First-principles data

Q: What does PBEsol give for RbIrSe2 (space group R3m, No. 160) (remark: without LO-TO splitting)?
A: The maximum zone-center phonon frequency (no LO-TO splitting) is 218 cm⁻¹.

Q: What does rVV10 give for V3Te2 (space group I4/mmm, No. 139)?
A: The formation enthalpy is -0.13 eV atom⁻¹.

Task: estimate the r²SCAN result for Ga4AlP4As (space group Imm2, No. 44) ((010)-plane biaxial strain: -0.8%).
Answer: longest Ga bond length in the first coordination shell 2.421 Å and ε⊥ (normal to the (010) plane) 0.438 %

Task: estimate the PBEsol+DMFT result for FeSi4 (space group Fmmm).
Answer: highest long-lived on-site d-electron moment in the paramagnetic (PM) phase 0.120 μ_B, instantaneous d-shell moment (maximum over sites) 1.539 μ_B and quasiparticle mass enhancement 1.116

Q: What does PBEsol give for Ga3NAs2 (space group P3m1)?
A: The DOS within ~0.2 eV of EF is 0.098 states/eV per atom, the isotropically averaged Drude plasma energy is 1.646 eV, the bare in-plane plasma frequency ωp,ab is 1.823 eV, the ħω_p,c is 1.219 eV, the orientation-averaged ρλ product is 83.34 10⁻¹⁶ Ω m² and the ρλ figure of merit for basal-plane transport is 69.94 10⁻¹⁶ Ω m².

Q: What does r2SCAN+D3(BJ) give for HfSnSe4 (space group C2/m, No. 12) (in the unit cell of HfSnS4)?
A: The mean nearest-neighbour (NN) spacing is 2.639 Å and the average nearest-neighbor distance at the 3-coordinate Se site is 2.653 Å.

Q: What does PET-MAD-S 1.6 (machine-learned potential) give for Sn3Hg2PbS6 (space group P-31m) (remark: doubtful: the cell and its end members may not have kept one structure)?
A: The E_mix (ref. SnHgS2 and SnPbS2, both P-3m1) is 93.14 meV per atom.

Task: estimate the PBEsol result for Ag4Au2TaNbSe8 (space group P-4m2, No. 115).
Answer: static εr 7.1

Q: What does LDA give for Co5Al (space group Amm2, No. 38)?
A: The DOS within ~0.4 eV of EF is 1.286 states/eV per atom, the spin polarization P close to the Fermi level is -52.08 % and the highest spin magnetic moment among all atomic sites is 1.351 μ_B.

Q: What does HSE06 give for BaAgP (space group P-6m2, No. 187) (-3% uniaxial strain parallel to [0001])?
A: The volume per atom is 25.7 Å3/atom.
In experiments on unstrained BaAgP (P63/mmc), the volume is 25.76 Å³/atom (diffraction).

Q: What does r²SCAN give for chalcopyrite copper gallium diselenide ((100)-plane biaxial strain: +1%)?
A: The E_strain is 1.185 meV per atom and the mean in-plane stress (negative in compression) is 0.859 GPa.

Task: estimate the r2SCAN+D3(BJ) result for HfRh2Cu (space group Fm-3m, No. 225).
Answer: formation enthalpy -0.64 eV atom⁻¹

Q: What does r²SCAN give for CdZn4S3Te2 (space group R3m, No. 160) ((11-20)-plane biaxial strain: +0.75%)?
A: The lowest q = 0 optical phonon frequency ν_opt (minus sign if imaginary) is 28.92 cm⁻¹.

Task: estimate the PBEsol result for BaSr2ZrAl2O9 (space group P-3m1) (-1% biaxial strain in the (0001) plane).
Answer: calculated electronic band gap 0.00 eV

Q: What does HSE12s give for InGaPSb (space group Pmm2, No. 25)?
A: The calculated electronic band gap is 0.60 eV.

Task: estimate the r2SCAN+rVV10 result for SnZr3STe7 (space group P3m1, No. 156) (biaxially strained by -3.6% in the (0001) plane, cell otherwise fixed).
Answer: calculated electronic band gap 0.00 eV

Q: What does r²SCAN give for Zn3PI3 (space group Pm, No. 6)?
A: The calculated direct band gap is 2.502 eV.

Q: What does HSE06 give for InAl3Ga3P4Sb3 (space group Cm)?
A: The volume per atom is 24.5 Å3/atom.

Q: What does PBEsol give for NbV3C4 (space group Pmmm)?
A: The lowest q = 0 optical phonon frequency ν_opt (minus sign if imaginary) is 153.1 cm⁻¹.

Task: estimate the r2SCAN+SOC result for Li4CuSi (space group P4/mmm, No. 123).
Answer: volume per atom 18.9 Å3/atom

Task: estimate the GW (G0W0@r2SCAN) result for SrCa2SSe2 (space group Immm).
Answer: calculated electronic band gap 3.81 eV

Q: What does PET-OMat-S (machine-learned potential) give for Cu2In3 (space group P-3m1, No. 164) (remark: without LO-TO splitting)?
A: The maximum zone-center phonon frequency (no LO-TO splitting) is 166 cm⁻¹.

Task: estimate the PBEsol result for AgRhSe2 (space group R-3m, No. 166).
Answer: θD^el 144.9 K

Q: What does r²SCAN give for AuAlSe2 (space group R-3m, No. 166)?
A: The volume per atom is 22.9 Å3/atom.

Task: estimate the r²SCAN result for ordered In0.4Al0.6N (space group R3m, No. 160) ((0001)-plane biaxial strain: +2%).
Answer: lattice parameter a 3.321 Å, length of lattice vector c 40.14 Å, crystallographic density Dx 4.945 g/cc, mean nearest-neighbour (NN) spacing 1.940 Å, shortest In–X distance (X in the first shell) 2.103 Å and longest In bond length in the first coordination shell 2.184 Å

Task: estimate the HSE06 result for MgAgAs-type ErPtSb.
Answer: magnetic moment 1.00 Bohr magnetons per atom

Q: What does PBEsol give for SnPtS2Se2 (space group C2)?
A: The formation enthalpy is -0.18 eV atom⁻¹.

Q: What does r²SCAN give for Lu3AuO6 (space group P-1, No. 2) (remark: without LO-TO splitting)?
A: The maximum zone-center phonon frequency (no LO-TO splitting) is 653 cm⁻¹.

Q: What does r²SCAN give for Na5H4F (space group C2/m)?
A: The formation enthalpy is -0.81 eV atom⁻¹.

Q: What does PBEsol give for Ga2AlBP4 (space group Amm2)?
A: The volume per atom is 17.9 Å3/atom.

Q: What does r2SCAN+D4 give for KBaBi (space group F-43m, No. 216)?
A: The static εr is 9.3.

Q: What does vdW-DF give for TiPdZn2 (space group F-43m, No. 216)?
A: The lowest q = 0 optical phonon frequency ν_opt (minus sign if imaginary) is 136.9 cm⁻¹.